{"formula": "Co2MnSn intermetallic", "sg": "Fm-3m", "case": "double counting: fixed, bands: pbesol, kelvin: 600", "xc": "PBEsol+DMFT at 600 K with a fixed double counting, paramagnetic", "paramagnet's gap by DMFT [eV]": 0.0, "paramagnet's largest lasting local moment along one axis by DMFT [μB]": 3.51, "largest instantaneous local moment along one axis by DMFT [μB]": 3.67}
{"formula": "inverse Heusler Mn2CoSi", "xc": "r2SCAN", "largest atomic moment [μB]": 3.08, "magnetisation [T]": 0.78, "size of the spin polarisation at Fermi level [%]": 100}
{"formula": "gamma-Ca2SiO4", "sg": "Pnma", "xc": "diffusion Monte Carlo on cohesion (with LDA's fixed nodes)", "cohesive energy by diffusion Monte Carlo [eV per atom]": 6.16}
{"formula": "ordered Mg0.75Zn0.25S", "sg": "P-43m", "xc": "the RPA on formation and cohesion (on r2SCAN's orbitals)", "formation energy by the RPA [eV per atom]": -1.53, "cohesive energy by the RPA [eV per atom]": 3.55}
{"formula": "titanium zinc nitride Ti3ZnN", "sg": "Pm-3m", "xc": "r2SCAN", "magnetic moment [μB per atom]": 0.00}
{"formula": "indium tin selenide In4SnSe8", "sg": "R3m", "xc": "a fit to the RPA's screening (on r2SCAN's bands)", "inverse range of the screening [Å⁻¹]": 1.21}
{"formula": "Ta2Si", "sg": "I4/mcm", "case": "(111) surface", "xc": "r2SCAN", "work function [eV]": 4.12}
{"formula": "cubic caesium tin chloride", "case": "(221) surface plane", "xc": "r2SCAN+rVV10", "surface energy [J/m²]": 0.19}
{"formula": "Li3Fe3OF7", "sg": "Cc", "xc": "r2SCAN", "density [g/cm³]": 3.64, "energy above competing phases [meV/atom]": 99, "cohesive energy [eV/atom]": 4.48}
{"formula": "ordered MgSe0.2S0.8", "sg": "C2/m", "xc": "HSE06", "computed band gap [eV]": 3.36}
{"formula": "silver iron gallium telluride AgFe2GaTe4", "sg": "I-42m", "case": "(111) surface plane", "xc": "r2SCAN+rVV10", "remark": "may be polar", "surface energy [J/m²]": 0.52}
{"formula": "ScAsTe", "sg": "P4/nmm", "xc": "r2SCAN", "formation energy [eV per atom]": -1.08}
{"formula": "SbSiSe3", "sg": "R-3", "xc": "r2SCAN+rVV10", "formation energy [eV per atom]": -0.38}
{"formula": "TbCu(SO4)(OH)3", "sg": "Pnma", "xc": "r2SCAN+U", "volume [Å³ per atom]": 10.6, "lab value": "volume 10.64 Å³/atom (223 K, diffraction)"}
{"formula": "Mn2Ga5 intermetallic", "sg": "P4/mbm", "case": "(210) surface plane", "xc": "r2SCAN", "work function [eV]": 4.40}
{"formula": "Sr2GaGeN", "sg": "P21/m", "xc": "G0W0 with spin-orbit coupling", "computed band gap [eV]": 0.67}
{"formula": "Pd2AgBi", "sg": "Fm-3m", "xc": "r2SCAN+rVV10", "density [g/cm³]": 12.31, "energy above competing phases [meV/atom]": 10, "cohesive energy [eV/atom]": 3.86, "states at Fermi level [per eV per atom]": 0.33}
{"formula": "YSc(BO3)2", "sg": "R-3", "xc": "r2SCAN", "magnetic moment [μB per atom]": 0.00}
{"formula": "sodium palladium selenide Na2PdSe2", "sg": "Cmc21", "xc": "HSE06+D3", "volume [Å³ per atom]": 20.8}
{"formula": "CsCl-type SmCd", "case": "along: 0 0 1", "xc": "r2SCAN", "ideal tensile strength along c [GPa]": 2.58, "tensile strain at the peak stress [%]": 11}
{"formula": "YFeSi3", "sg": "I4mm", "xc": "r2SCAN", "shear modulus [GPa]": 72, "Young's modulus [GPa]": 183}
{"formula": "La2CuSn6 intermetallic", "sg": "Amm2", "case": "(113) surface plane", "xc": "r2SCAN", "surface energy [J/m²]": 0.73}
{"formula": "La2MgTiO6", "sg": "P21/c", "xc": "r2SCAN", "density [g/cm³]": 6.07, "energy above competing phases [meV/atom]": -29, "cohesive energy [eV/atom]": 6.69}
{"formula": "barium gadolinium oxide BaGd2O4", "sg": "Pnma", "xc": "HSE06", "computed least direct gap [eV]": 4.68}
{"formula": "iron aluminum germanide Fe3Al2Ge", "sg": "P-3m1", "xc": "r2SCAN", "volume [Å³ per atom]": 12.2}
{"formula": "Hf2CoCuSn2 intermetallic", "sg": "P3m1", "case": "(01-13) surface plane, no spin", "xc": "r2SCAN", "surface energy [J/m²]": 1.76}
{"formula": "ordered BeTe0.5Se0.5", "sg": "P-4m2", "xc": "r2SCAN+rVV10", "computed least direct gap [eV]": 2.21}
{"formula": "zinc(II) chloride (ZnCl2)", "sg": "I-42d", "case": "(100) surface plane", "xc": "r2SCAN", "surface energy [J/m²]": 0.29}
{"formula": "ordered Sr0.75Ca0.25O", "sg": "Pm-3m", "case": "(310) surface plane", "xc": "r2SCAN", "surface energy [J/m²]": 0.87}
{"formula": "FeCo6 intermetallic", "sg": "R-3", "xc": "r2SCAN", "largest atomic moment [μB]": 2.88, "magnetisation [T]": 2.07, "size of the spin polarisation at Fermi level [%]": 65, "lead of parallel spins over the best other order [meV per magnetic atom]": 177}
{"formula": "zinc nickel oxide ZnNi2O4", "sg": "I41/a", "xc": "r2SCAN", "formation energy [eV per atom]": -1.28}
{"formula": "HfNiGa intermetallic", "sg": "P-62m", "xc": "r2SCAN", "magnetic moment [μB per atom]": 0.00}